Simulation summary

crystal & space group & system & experiment & functional & remark & result \\
\hline
NaAlSi & P4/nmm & (100) surface, 4.1 Å film & - & PET-MAD-S 1.6 (machine-learned potential) & - & γ_surf 0.7 J/m^2 \\
AlSrGeH & P3m1 & - & - & PET-MAD-S 1.6 (machine-learned potential) & - & mean atomic volume 19 Å³/atom \\
PtBaSi3 & I4mm & - & band gap = 0 eV (a metal, no gap) & DFT-PBEsol & - & calculated bandgap energy 0.0 eV \\
Zn3Al2O6 & Cm & - & - & DFT-PBE & - & mean atomic volume 11 Å³/atom \\
Al4PAs3 & Cm & (010) surface, 10.0 Å film & - & DFT-PBE & - & avg. NN distance rNN 2.412 Å; vertical distance between the film's topmost and bottommost nuclei 8.557 Å; minimum nearest-neighbour distance 2.335 Å \\
WTaN2 & Imm2 & (100) surface, film 7.2 angstroms in thickness & - & optB88-vdW & doubtful: it includes the strain energy of another functional's geometry & γ_surf 2.6 J/m^2 \\
Ni5Pd2 & C2/m & - & - & PET-OMat-S (machine-learned potential) & - & compression modulus 189 GPa \\
SnSiO4 & I4_1md & - & - & DFT-PBEsol & - & mean atomic volume 10 Å³/atom \\